Simulation summary

HSE06 hybrid DFT predicts that PdAgO2 in R-3m has a formation enthalpy of -0.1 eV atom⁻¹.

r2SCAN-L predicts that TiCu3 in I4/mmm (on the lattice of TiAl3) has a N(E) within ~0.2 eV of EF of 0.815 states/eV per atom, a mean Fermi speed of 2.667 10⁵ m/s, a spin polarization near the Fermi level of 30.54 % and a maximum site-projected spin moment of 0.578 μ_B.

HSE06 hybrid DFT predicts that BaSr3Ca2S6 in Cm has an average volume per atom of 27 Å³ per atom.

r2SCAN meta-GGA predicts that MgScNO in P4/mmm has an a of 3.115 Å, a lattice parameter c of 4.370 Å, a crystal density of 3.886 g/cm^3, a ⟨dNN⟩ of 2.185 Å, a min. Mg–1NN distance of 2.185 Å and a maximum distance from Mg to its first-shell neighbors of 2.203 Å.

MACE-MPA-0 (machine-learned potential) predicts that In4NSb2As in Cm has a G_Hill of 18.99 GPa, an E_VRH of 50.78 GPa, a largest normal-mode wavenumber at the simulation cell's Brillouin-zone center of 439.9 cm-1, a Poisson's ratio (Voigt–Reuss–Hill average) of 0.337, a hardness (Vickers, empirical estimate) of 2.867 GPa and a speed of sound (longitudinal, polycrystalline) of 3.648 km s⁻¹.

rVV10 predicts that Co2CrSe4 in P-42m has a crystal density of 5.298 g/cm^3, a ⟨dNN⟩ of 2.309 Å, an a of 5.326 Å, a lattice parameter c of 5.368 Å and an average distance from the Se site to its 3 nearest neighbors of 2.316 Å.

HSE06 hybrid DFT predicts that ScHfRuFe in F-43m has a lowest zone-center optical phonon frequency (negative if imaginary) of 176.2 cm-1.

DFT (PBEsol) predicts that hexagonal delafossite YCuO2 has a lowest zone-center optical phonon frequency (negative if imaginary) of 36.11 cm-1, an average lattice thermal conductivity at 300 K of 17.09 W/m·K, a phonon thermal conductivity perpendicular to the c-axis at 300 K of 15.61 W/m·K, a κph ∥ c at 300 K of 20.05 W/m·K and an average lattice thermal conductivity of the isotopically pure crystal at 300 K of 17.33 W/m·K.

EAM (force field) gives Pd5Pb in R32 an average volume per atom of 17 Å³ per atom.

As measured, Lu2O3 (I213) has a volume of 13.94 Å³/atom (diffraction). DFT (PBEsol) gives B-type lutetium oxide an average volume per atom of 13 Å³ per atom.

r2SCAN meta-GGA gives LaSi3 in Pmmn a formation enthalpy of -0.3 eV atom⁻¹.

r2SCAN meta-GGA gives LaRh2Si2C in I4/mmm an average volume per atom of 16 Å³ per atom.

DD-PBE0 gives Ba2LaTaO6 in R-3 a calculated electronic band gap of 5.7 eV.

DFT (PBEsol) gives Sn5S2Se2Te in R3m (on the lattice of Ge5S2Se2Te) (remark: doubtful: it relaxed to a cell whose proportions differ from the given one's by over 8%; without LO-TO splitting) a highest Γ-point phonon frequency of 259 cm-1.

DFT (PBEsol) gives K2NaInI4 in P2/m (+0.75% uniaxial strain along [010]) an E_strained − E_unstrained of 0.082 meV/atom and a uniaxial normal stress (compression negative) of 0.088 GPa.

r2SCAN meta-GGA predicts that TaW4Mo in Cmm2 has an electron-phonon resistivity at 300 K of 6 μΩ cm.

DFT-LDA gives cesium lead bromide (CsPbBr3) in R-3c (-1.5% biaxial strain in the (0001) plane) a calculated electronic band gap of 1.5 eV.

PET-OMat-S (machine-learned potential) predicts that TiNi2Al9 in P-1 has a formation enthalpy of -0.2 eV atom⁻¹.

PET-OMAD-S (machine-learned potential) gives Sr2YAgSe4 in P2/m a lowest zone-center optical phonon frequency (negative if imaginary) of 11.24 cm-1.

DFT (PBEsol) gives InGa3PSb3 in P3m1 (remark: without LO-TO splitting) a highest Γ-point phonon frequency of 311 cm-1.

HSE06 hybrid DFT predicts that CsAgS in P63/mmc (on the lattice of RbAgS) has a ⟨dNN⟩ of 2.872 Å and an average distance from the Cs site to its 12 nearest neighbors of 3.537 Å.

r2SCAN meta-GGA gives La2NiGa in Amm2 (remark: without LO-TO splitting) a highest Γ-point phonon frequency of 222 cm-1.

r2SCAN meta-GGA predicts that InSnCu4 in F-43m (on the lattice of InNbCu4) has a ⟨dNN⟩ of 2.602 Å and an average distance from the Sn site to its 16 nearest neighbors of 2.919 Å.

r2SCAN meta-GGA gives Na3AuTe2 in R-3c a conduction-band effective mass of 0.32 mₑ.